1. LaSeS (P4bm, no. 100): DFT-r2SCAN incompressibility 72 GPa
2. PbK2TeCl2 (I4/mmm, no. 139): r²SCAN+rVV10 incompressibility 28 GPa
3. CaMg2Bi2 (P-3m1): r²SCAN+rVV10 incompressibility 40 GPa; vs expt.: bulk modulus = 37 GPa (synchrotron XRD in a diamond anvil cell)
4. iron(II) titanate (P-1, no. 2): r²SCAN+U incompressibility 185 GPa; vs expt.: FeTiO3 (ilmenite, R-3): bulk modulus = 177 GPa (isothermal, K' fixed at 4, high-pressure X-ray diffraction)
5. BaGeAs2 (I-42d): DFT-r2SCAN incompressibility 44 GPa
6. Mo7Mn2Zn3Mg3ON14 (P3m1, no. 156): DFT-r2SCAN incompressibility 261 GPa
7. IrScS3 (Pnma, no. 62): DFT-r2SCAN incompressibility 113 GPa
8. Zr5Te4 (I4/m): DFT-r2SCAN incompressibility 72 GPa
9. ZnPtSc (Cmcm, no. 63): DFT-r2SCAN incompressibility 133 GPa
10. molybdenum ditelluride (R-3m, no. 166): r²SCAN+rVV10 incompressibility 38 GPa; vs expt.: MoTe2 (P63/mmc): bulk modulus = 39.4 GPa (by x-ray diffraction under pressure, on a powder)
11. Mn2Fe3Co4 (I4/mmm): DFT-r2SCAN incompressibility 168 GPa
12. Au2SnSb (Pmmn): DFT-r2SCAN incompressibility 90 GPa
13. In2Te3S2 (C2/m, no. 12): r²SCAN+rVV10 incompressibility 21 GPa
14. β'-samarium molybdate: r²SCAN+U incompressibility 42 GPa
15. Be3SiAs2Te2 (I-42d, no. 122): r²SCAN+rVV10 incompressibility 73 GPa
16. In5Tl6AuCs8 (R-3c, no. 167): r²SCAN+rVV10 incompressibility 14 GPa
17. PtNiCo2 (P4_2/mmc, no. 131): DFT-r2SCAN incompressibility 221 GPa
18. V2HfHgO8 (I-4, no. 82): r²SCAN+U incompressibility 166 GPa
19. Al2Mn3Si4 (I4/mmm, no. 139): r²SCAN+rVV10 incompressibility 194 GPa
20. Ir3OsP3Te3Se2 (R3): r²SCAN+rVV10 incompressibility 170 GPa
21. TaTi (P4/nmm, no. 129): DFT-r2SCAN incompressibility 137 GPa
22. CuAgO2 (C2/m, no. 12): DFT-r2SCAN incompressibility 64 GPa; vs expt.: bulk modulus = 118.2 GPa (high-pressure X-ray powder diffraction to 36 GPa)
23. NbRaO3 (P6_3/mmc, no. 194): DFT-r2SCAN incompressibility 151 GPa
24. BaInNb2O6 (Fm-3m): DFT-r2SCAN incompressibility 191 GPa
25. delafossite AgInO2 (R-3m): DFT-r2SCAN incompressibility 127 GPa
26. Hf3SnO8 (P2): DFT-r2SCAN incompressibility 191 GPa
27. CdInPS (P3m1): DFT-r2SCAN incompressibility 64 GPa
28. Ca10Sr5Li2Si4S18 (P3m1, no. 156): r²SCAN+rVV10 incompressibility 61 GPa
29. SnIn2CdAs4 (I-4, no. 82): r²SCAN+rVV10 incompressibility 59 GPa
30. molybdenum sulfide selenide (P-3m1, no. 164): r²SCAN+D4 incompressibility 51 GPa
31. MgSn3Sb3As (Pm-3m): DFT-r2SCAN incompressibility 58 GPa
32. Na6Fe3P4O16 (I-43d, no. 220): r²SCAN+U incompressibility 34 GPa